{"compound": "α-LiAlO2", "space_group": "R-3m", "method": "LDA", "m_e* [m₀]": 0.56}
{"compound": "tetragonal ordered Ga0.8Al0.2As", "space_group": "I-4", "method": "PBE+D3", "m_e* [m₀]": 0.04}
{"compound": "orthorhombic ordered Ta0.75Nb0.25C", "space_group": "Pmm2", "system": "+0.5% axial strain in the [001] direction", "method": "LDA", "electronic density of states near the Fermi level (within about 0.2 eV) [states/eV per atom]": 0.791, "strain-induced change in total energy [meV/atom]": 0.410, "applied uniaxial stress (σ > 0 for tension) [GPa]": 2.327}
{"compound": "tetragonal SnZnO2", "space_group": "P4mm", "method": "revPBE+D3", "remark": "doubtful", "m_e* [m₀]": 0.32}
{"compound": "trigonal NbSi3C2Ge2", "space_group": "P3m1", "system": "P = 6 GPa", "method": "LDA", "electronic density of states near the Fermi level (within about 0.2 eV) [states/eV per atom]": 0.457}
{"compound": "hexagonal TiMoN2", "space_group": "P-6m2", "system": "P = 3 GPa", "method": "PBEsol", "remark": "without LO-TO splitting", "maximum zone-center phonon frequency (no LO-TO splitting) [cm^-1]": 621}
{"compound": "CuPt", "space_group": "P-6m2", "method": "PET-OMat-S (machine-learned potential)", "volume per atom [Å³ per atom]": 14.0}
{"compound": "monoclinic InAg7O4", "space_group": "P2/m", "method": "PBEsol", "formation enthalpy [eV atom⁻¹]": -0.12}
{"compound": "trigonal In2AlAs3", "space_group": "P3m1", "system": "-2.4% axial strain in the [11-20] direction", "method": "MACE-MPA-0 (machine-learned potential)", "volume per atom [Å³ per atom]": 27.1}
{"compound": "cubic lanthanum aluminate", "space_group": "Pm-3m", "system": "ε_biax = +2% in the (111) plane, all other strains zero", "method": "PBEsol", "mean distance to the closest neighbouring atom [angstrom]": 2.066, "d_min(O–first shell) [angstrom]": 1.911, "longest O–neighbour distance in the first coordination sphere [angstrom]": 1.911}
{"compound": "hexagonal WReSe4", "space_group": "P-6m2", "method": "SCAN", "remark": "doubtful: it includes the strain energy of another functional's geometry", "formation enthalpy [eV atom⁻¹]": -0.26}
{"compound": "HfTiS4", "space_group": "Pc", "method": "PBEsol", "remark": "doubtful", "m_e* [m₀]": 2.42}
{"compound": "wurtzite SiGe", "space_group": "P63mc", "system": "-1.6% biaxial strain in the (0001) plane", "method": "Tersoff (force field)", "remark": "without LO-TO splitting", "maximum zone-center phonon frequency (no LO-TO splitting) [cm^-1]": 464, "measured": "Si0.5Ge0.5 (diamond-type random alloy, Fd-3m): highest zone-centre phonon = 490 cm⁻¹ (film, 300 K, Raman scattering)"}
{"compound": "Ruddlesden-Popper Sr2ZrO4", "method": "CHGNet 0.3.0 (machine-learned potential)", "volume per atom [Å³ per atom]": 16.0}
{"compound": "trigonal ZrWC", "space_group": "P3m1", "system": "-0.75% biaxial strain parallel to (11-20)", "method": "PBE", "electronic density of states near the Fermi level (within about 0.2 eV) [states/eV per atom]": 0.538, "average Fermi velocity [10⁵ m/s]": 2.123, "strain-induced change in total energy [meV/atom]": 2.387, "mean in-plane stress σ_∥ (positive = tensile) [GPa]": -3.213}
{"compound": "monoclinic ZrSnSe4", "space_group": "C2/m", "method": "r2SCAN+D3(BJ)", "remark": "doubtful", "electronic density of states near the Fermi level (within about 0.2 eV) [states/eV per atom]": 0.150}
{"compound": "monoclinic Ga2AlAs3", "space_group": "Cm", "method": "PBEsol", "m_h* (harmonic average over directions) [m₀]": 0.118, "energy relative to the ordered Imm2 structure [meV/atom]": -0.301}
{"compound": "orthorhombic NaLaZr2O6", "space_group": "Pmma", "system": "ordered Pmma structure with 33% unlike-atom pairs", "method": "PBE", "volume per atom [Å³ per atom]": 13.7}
{"compound": "SnGeS4", "system": "sheet", "method": "LDA", "calculated band gap [eV]": 0.91}
{"compound": "molybdenum ditelluride", "system": "two-dimensional structure, uniaxial strain of -1.6% in the sheet plane, transverse to the shortest primitive vector", "method": "LDA", "conduction band minimum below the vacuum level [eV]": 3.86}
{"compound": "ordered Hf0.5Ti0.5Te3", "system": "two-dimensional structure", "method": "PBEsol", "remark": "doubtful", "work function Φ [eV]": 4.88}
{"compound": "trigonal Hf2ZrS5Se", "space_group": "P3m1", "system": "+0.75% biaxial strain parallel to (0001)", "method": "PBE+D3(BJ)", "m_h* (harmonic average over directions) [m₀]": 0.312, "strain-induced change in total energy [meV/atom]": 1.100, "mean in-plane stress σ_∥ (positive = tensile) [GPa]": 1.181}
{"compound": "ordered W0.5Mo0.5Se2", "system": "two-dimensional structure", "method": "PBE", "ionisation energy [eV]": 5.21}
{"compound": "tetragonal Ba2ZrSnO6", "space_group": "P4/mmm", "system": "-1% axial strain in the [110] direction", "method": "PBEsol", "volume per atom [Å³ per atom]": 14.2}
{"compound": "trigonal GeSi5C6", "space_group": "P3m1", "system": "-1.5% biaxial strain parallel to (0001)", "method": "GFN1-xTB (tight binding)", "strain-induced change in total energy [meV/atom]": 7.869, "mean in-plane stress σ_∥ (positive = tensile) [GPa]": -7.511}
{"compound": "tetragonal YBiSbO4Br", "space_group": "I4/mmm", "method": "PET-OMat-S (machine-learned potential)", "lowest Γ-point phonon frequency excluding acoustic modes (imaginary reported as negative) [cm^-1]": 58.22}
{"compound": "hexagonal Ta2NbV3N6", "space_group": "P-6", "system": "ε_biax = +3% in the (0001) plane, all other strains zero", "method": "PBEsol", "strain-induced change in total energy [meV/atom]": 40.78, "mean in-plane stress σ_∥ (positive = tensile) [GPa]": 20.09}
{"compound": "rhombohedral LiCdO2", "space_group": "R-3m", "method": "PBEsol", "volume per atom [Å³ per atom]": 10.7}
{"compound": "rhombohedral LiAuTaCl6", "space_group": "R3", "system": "-2% axial strain in the [1-100] direction", "method": "rev-vdW-DF2", "volume per atom [Å³ per atom]": 22.9}
{"compound": "Ga2Al2PAs3", "space_group": "Cm", "system": "-1% uniaxial strain along [100]", "method": "PBEsol", "m_h* (harmonic average over directions) [m₀]": 0.198, "strain-induced change in total energy [meV/atom]": 0.994, "applied uniaxial stress (σ > 0 for tension) [GPa]": -1.327}
{"compound": "tetragonal PbCuTe2", "space_group": "P4/mmm", "method": "MACE-MPA-0 (machine-learned potential)", "formation enthalpy [eV atom⁻¹]": 0.03}
{"compound": "orthorhombic TaTiWC3", "space_group": "Imm2", "method": "PBE", "volume per atom [Å³ per atom]": 10.6}